Calculated properties

Task: estimate the r2SCAN meta-GGA result for CrTi3N4 [Pm-3m].
Answer: largest atomic moment 2.29 μB, magnetisation 0.37 T, size of the spin polarisation at Fermi level 5 % and lead of parallel spins over the best other order 34 meV per magnetic atom

Q: What does DFT (PBE) give for EuGa2 [I4_1/amd]?
A: The density is 6.81 g/cm³, the energy above competing phases is 29 meV/atom, the cohesive energy is 2.94 eV/atom and the states at Fermi level is 1.02 per eV per atom.

Q: What does r2SCAN meta-GGA give for FeScTiS4 [Imma]?
A: The net magnetic moment is 0.43 μB per atom.

Task: estimate the DFT (PBE) result for Ti3O3(BO3) [P6_3/m].
Answer: volume 10.9 Å³ per atom

Task: estimate the derived from the RPA on the volume (on PBEsol's orbitals) result for Ba2ZrSnO6 [Fm-3m].
Answer: density by the RPA 6.71 g/cm³

Q: What does DFT (PBEsol) give for SmAg2Ge2 [I4/mmm]?
A: The energy to lift an f electron into the empty bands, in the Hubbard-I limit is 6.1 eV.

Task: estimate the r2SCANh result for BPS4 [I-4].
Answer: calculated band gap 3.51 eV
Experimentally, BPS4 (alloy, Ibam) has a band gap of 3.3 eV (UV-vis-NIR spectroscopy).

Q: What does the Wannier-Mott model (on r2SCAN's masses and permittivity) give for double perovskite Cs2AgInBr6?
A: The calculated binding energy of the exciton that the optical gap counts is 0.12 eV.

Q: What does r2SCAN meta-GGA give for VMnAs [P4/nmm]?
A: The density is 6.71 g/cm³, the energy above competing phases is -27 meV/atom, the cohesive energy is 4.09 eV/atom and the states at Fermi level is 0.40 per eV per atom.

Q: What does PBEsol+DMFT at 600 K give for K8Ni2Mo3O16 [C2] (double counting: following, kelvin: 600)?
A: The magnetic ions' share of the states at the poorer edge of the gap by DMFT, taken as 0 if there is no gap or a wide band sets it is 68 %.

Q: What does r2SCAN meta-GGA give for SrCaBi [I4/mmm]?
A: The formation energy is -1.00 eV per atom.

Q: What does r2SCAN+U give for Pb2Fe3O6Br [P-1]?
A: The calculated band gap is 2.19 eV.